{"compound": "tetragonal Ir2CsPS", "space_group": "I4mm, no. 107", "method": "PBE", "cell volume per atom [Å3/atom]": 22}
{"compound": "tetragonal Pt4Pr2P3", "space_group": "I-4m2, no. 119", "method": "r2SCAN", "cell volume per atom [Å3/atom]": 19}
{"compound": "monoclinic CuBaN", "space_group": "C2/c, no. 15", "method": "r2SCAN+rVV10", "cell volume per atom [Å3/atom]": 20, "expt.": "volume = 20.67 Å³/atom (diffraction)"}
{"compound": "tetragonal CdCu2O4", "space_group": "I41/amd, no. 141", "method": "r2SCAN", "cell volume per atom [Å3/atom]": 12}
{"compound": "ThRhSb", "space_group": "Pnma", "method": "r2SCAN", "cell volume per atom [Å3/atom]": 24}
{"compound": "Pb3ZnGe5O14", "space_group": "C2", "method": "PBEsol", "cell volume per atom [Å3/atom]": 13}
{"compound": "monoclinic ZrTe2Se", "space_group": "P21/m, no. 11", "method": "r2SCAN+rVV10", "cell volume per atom [Å3/atom]": 28}
{"compound": "AcCuGe", "space_group": "P63/mmc", "method": "r2SCAN", "cell volume per atom [Å3/atom]": 24}
{"compound": "monoclinic ScZn2Mg6LiO10", "space_group": "C2/m, no. 12", "method": "r2SCAN", "cell volume per atom [Å3/atom]": 10}
{"compound": "orthorhombic Al4UTh2", "space_group": "Immm, no. 71", "method": "r2SCAN", "cell volume per atom [Å3/atom]": 25}
{"compound": "tetragonal MgCs3ICl4", "space_group": "I4/mcm, no. 140", "method": "r2SCAN+rVV10", "cell volume per atom [Å3/atom]": 37}
{"compound": "trigonal BiYPbO6", "space_group": "P312, no. 149", "method": "r2SCAN", "cell volume per atom [Å3/atom]": 14}
{"compound": "VMn", "space_group": "Pm-3m", "method": "r2SCAN+rVV10", "cell volume per atom [Å3/atom]": 13, "expt.": "volume = 12.19 Å³/atom (diffraction)"}
{"compound": "CaTbAl4", "space_group": "R-3m", "method": "BEEF-vdW", "cell volume per atom [Å3/atom]": 21}
{"compound": "cubic Cu5Zr", "space_group": "F-43m, no. 216", "method": "r2SCAN+rVV10", "cell volume per atom [Å3/atom]": 13}
{"compound": "monoclinic sodium zirconium oxide (Na2ZrO3)", "space_group": "C2/m, no. 12", "method": "r2SCAN+rVV10", "cell volume per atom [Å3/atom]": 12}
{"compound": "trigonal Lu9Na5K4O18", "space_group": "P-3m1, no. 164", "method": "r2SCAN", "cell volume per atom [Å3/atom]": 14}
{"compound": "tetragonal RuCa", "space_group": "P4/mmm, no. 123", "method": "r2SCAN+rVV10", "cell volume per atom [Å3/atom]": 20}
{"compound": "tetragonal Au2Pd9Mg10", "space_group": "I4/mmm, no. 139", "method": "r2SCAN", "cell volume per atom [Å3/atom]": 16}
{"compound": "monoclinic cadmium dichloride (CdCl2)", "space_group": "C2/m, no. 12", "method": "r2SCAN+D4", "cell volume per atom [Å3/atom]": 26, "expt.": "CdCl2 (R-3m): volume = 24.94 Å³/atom (diffraction)"}
{"compound": "tetragonal InMg2AgTe4", "space_group": "I-4, no. 82", "method": "r2SCAN", "cell volume per atom [Å3/atom]": 34}
{"compound": "orthorhombic Ca3Si4", "space_group": "Immm, no. 71", "method": "r2SCAN", "cell volume per atom [Å3/atom]": 22}
{"compound": "triclinic Cs3S5", "space_group": "P1, no. 1", "method": "r2SCAN+rVV10", "cell volume per atom [Å3/atom]": 33}
{"compound": "TiRu2Ge2", "space_group": "P4/mmm", "method": "r2SCAN", "cell volume per atom [Å3/atom]": 15}